Task: estimate the MACE-MPA-0 (machine-learned potential) result for the Ti-Al-Cu compound TiAlCu$_2$ in P4/nmm, No. 129.
Answer: ΔH$_f$ -0.2 eV/atom

Task: estimate the PET-MAD-S 1.6 (machine-learned potential) result for KLiCdS$_2$ (potassium lithium cadmium sulfide) in I$\bar{4}$m2, No. 119 (remark: without LO-TO splitting).
Answer: highest-frequency Γ mode without LO–TO splitting 340 1/cm

Q: What does hybrid DFT (HSE06) give for MgSc$_2$O$_4$ (magnesium scandium oxide) in Cmce, No. 64?
A: The effective mass of electrons is 1.07 m₀.

Q: What does DFT (PBEsol) give for MgSnPBi in I2$_1$2$_1$2$_1$, No. 24?
A: The volume per atom is 30 Å³/atom.

Task: estimate the DFT (PBEsol) result for Zr2InAl in P4/mmm.
Answer: volume per atom 20 Å³/atom

Q: What does DFT (r2SCAN) give for the Zr-Ti-Ir compound Zr$_2$Ti$_3$Ir in R$\bar{3}$m, No. 166?
A: The unit cell dimension a is 5.593 Å, the c lattice constant is 12.17 Å, the crystallographic density D$_x$ is 7.829 g/cm^3 and the average nearest-neighbour interatomic distance is 2.733 Å.

Q: What does DFT (LDA) give for the Pd-In compound Pd$_5$In in P4/mmm, No. 123 (with the lattice vectors of Au$_5$In)?
A: The density of states within about 0.2 eV of the Fermi energy is 1.180 states/eV per atom.

Q: What does hybrid DFT (HSE06) give for Ba$_2$MgF$_6$ (barium magnesium fluoride) in I4/mmm, No. 139 ((001) biaxial strain, ε$_∥$ = +1.5%, ε$_⊥$ = 0)?
A: The theoretical VBM–CBM gap is 9.0 eV.

Task: estimate the hybrid DFT (HSE06) result for CuCdAlS$_3$ (copper cadmium aluminum sulfide) in Cm, No. 8 ((001) biaxial strain, ε = +2%).
Answer: volume per atom 21 Å³/atom

Task: estimate the HSEsol result for MoPt2-type VPt$_2$ ((010) biaxial strain, ε = -2.25%).
Answer: frequency of the lowest Γ-point optical mode (negative values denote imaginary frequencies) 115.2 1/cm

Task: estimate the DFT (r2SCAN) result for Pb$_3$Ge$_5$ (lead germanide) in R3m, No. 160.
Answer: volume per atom 28 Å³/atom

Q: What does hybrid DFT (HSE06) give for the Hf-Cu-Ga compound HfCuGa$_2$ in P4/mmm, No. 123?
A: The density of states within about 0.2 eV of the Fermi energy is 0.236 states/eV per atom, the Fermi velocity averaged over the Fermi surface is 8.902 10⁵ m/s, the arithmetic mean of the Voigt and Reuss shear moduli is 73.33 GPa, the isotropic Young's modulus in the Voigt–Reuss–Hill (VRH) scheme is 182.8 GPa, the stiffness matrix element C11 is 194.8 GPa and the stiffness matrix element C12 is 84.70 GPa.

Q: What does DFT (PBEsol) give for the Ta-Mn-Fe compound Ta$_3$Mn$_2$Fe in P4/mmm, No. 123 (with the lattice vectors of V$_3$Mn$_2$Fe) (remark: without LO-TO splitting)?
A: The highest-frequency Γ mode without LO–TO splitting is 343 1/cm.

Task: estimate the DFT (PBEsol) result for Na$_2$AsPS$_4$ in P1, No. 1 (+2% axial strain along [001] at fixed cross-section).
Answer: ε$_s$ 8

Q: What does PBEsol0 give for RbNiBiF$_6$ (rubidium nickel bismuth fluoride) in P3, No. 143?
A: The magnetization M is 0.2 μB per atom.

Q: What does DFT (PBEsol) give for VMoN (vanadium molybdenum nitride) in Imma, No. 74 (with the lattice vectors of TiMoN)?
A: The λ is 0.452 and the average distance an electron travels between collisions at 300 K is 3.569 nm.

Task: estimate the hybrid DFT (HSE06) result for Cs$_2$SeI$_4$ in I4/mmm, No. 139 ((001) biaxial strain, ε = -2.4%).
Answer: theoretical VBM–CBM gap 2.5 eV

Q: What does hybrid DFT (HSE06) give for Ba$_3$SrNb$_2$O$_9$ (barium strontium niobium oxide) in P$\bar{3}$m1, No. 164?
A: The frequency of the lowest Γ-point optical mode (negative values denote imaginary frequencies) is -86.54 1/cm.

Task: estimate the DFT (r2SCAN) result for Li2CdSnSe2Te2 in C2.
Answer: average Sn-site bond length (4 nearest neighbors) 2.660 Å

Task: estimate the hybrid DFT (HSE06) result for FeNiSi2 in P4/mmm.
Answer: density of states within about 0.2 eV of the Fermi energy 0.152 states/eV per atom, degree of spin polarisation around E$_F$ 4.90 %, arithmetic mean of the Voigt and Reuss shear moduli 37.41 GPa, isotropic Young's modulus in the Voigt–Reuss–Hill (VRH) scheme 105.6 GPa, stiffness matrix element C11 269.6 GPa and stiffness matrix element C12 168.0 GPa

Q: What does DFT (PBEsol) give for the Ti-Fe-In-Ga compound Ti$_3$Fe$_6$InGa$_2$ in Immm, No. 71?
A: The incompressibility is 201 GPa.

Task: estimate the DD-r²SCANH+SOC result for ordered Mg$_{0.75}$Hg$_{0.25}$S in P$\bar{4}$3m, No. 215 ((110) biaxial strain, ε = +3%).
Answer: theoretical VBM–CBM gap 3.3 eV

Task: estimate the hybrid DFT (HSE06) result for chalcopyrite ZnSnAs2 in I-42d (-0.5% biaxial strain in the (001) plane).
Answer: volume per atom 25 Å³/atom
Experiment gives unstrained ZnSnAs2 (I-42d) a volume of 25.04 Å³/atom (diffraction).

Q: What does DFT (LDA) give for HgCd2S2Se in R3m?
A: The volume per atom is 26 Å³/atom.

Task: estimate the rev-vdW-DF2 result for the Fe-Ni compound Fe$_5$Ni in P4/mmm, No. 123 (remark: not the ground state).
Answer: theoretical VBM–CBM gap 0.0 eV

Task: estimate the rMS-RPBEl result for Y$_2$Co$_2$CSi$_2$ in C2/m, No. 12 (at 1.5 GPa).
Answer: density of states within about 0.2 eV of the Fermi energy 0.573 states/eV per atom

Task: estimate the GFN1-xTB (tight binding) result for Ge$_7$C in Cm, No. 8 (remark: without LO-TO splitting).
Answer: highest-frequency Γ mode without LO–TO splitting 464 1/cm

Q: What does DFT (PBEsol) give for Cs$_2$KAt$_3$ in P$\bar{3}$m1, No. 164?
A: The harmonic average of the effective mass of holes over crystal directions is 1.037 m₀, the arithmetic mean of the Voigt and Reuss shear moduli is 4.31 GPa, the isotropic Young's modulus in the Voigt–Reuss–Hill (VRH) scheme is 11.25 GPa, the stiffness matrix element C11 is 15.00 GPa and the stiffness matrix element C12 is 5.40 GPa.

Q: What does PET-OMat-S (machine-learned potential) give for WNb2Mo3 in Cmmm (remark: without LO-TO splitting)?
A: The highest-frequency Γ mode without LO–TO splitting is 241 1/cm.

Task: estimate the M06-SX result for CdZn$_2$S$_2$Se in R3m, No. 160.
Answer: theoretical direct gap E$_g$,dir 1.840 eV

Q: What does DFT (r2SCAN) give for LaPbSbO6 in P312 (+2% biaxial strain in the (11-20) plane)?
A: The strain along the (11$\bar{2}$0) plane normal is -1.962 %.

Q: What does PET-OMAD-S (machine-learned potential) give for CaMg2Se3 in Immm?
A: The frequency of the lowest Γ-point optical mode (negative values denote imaginary frequencies) is 90.02 1/cm, the average lattice thermal conductivity at 300 K is 4.085 W m-1 K-1 and the lattice thermal conductivity (κ$_{xx}$ + κ$_{yy}$ + κ$_{zz}$)/3 at 300 K with one isotope per element is 4.156 W m-1 K-1.